First-principles data

| Compound | Symmetry | System | Method | Computed band gap [eV] | experiment |
|---|---|---|---|---|---|
| CdPbPAs | R3m | fixed CdSnPAs cell | DFT-HSE06 | 0.00 | - |
| IrGa2 | Immm | fixed IrAl2 cell | DFT-HSE06 | 0.00 | - |
| Y3NiLi2Al3 | P-62m | - | HSEsol | 0.00 | - |
| Si2Ge3C | Imm2 | applied [010]–[100] shear of +0.75% | SCAN+rVV10 | 0.00 | - |
| Hf2SnNbSe8 | P3m1 | - | MS1 | 0.00 | - |
| CsGaS2 | I4/mcm | - | DD-PBE0+SOC | 4.35 | - |
| SrAuSb | P-6m2 | uniaxially strained by +1.6% along [11-20] | DFT (LDA) | 0.00 | - |
| Cd3SnSe4 | I-42m | +2% [100] uniaxial strain, lateral dimensions fixed | mBEEF | 1.35 | - |
| LaAu2Zn2 | I4/mmm | +0.5% uniaxial strain along [001] | DFT-HSE06 | 0.00 | - |
| Cu3In2 | P-3m1 | fixed Ag3In2 cell | r2SCAN+SOC | 0.00 | - |
| Nb2TiMo4 | R3m | - | MS-PBEl | 0.00 | - |
| MgSnN2 | I-42d | +2% uniaxial strain along [100], other dimensions held | DSH | 2.32 | unstrained MgSnN2 (alloy, Fm-3m): band gap = 2.3 eV |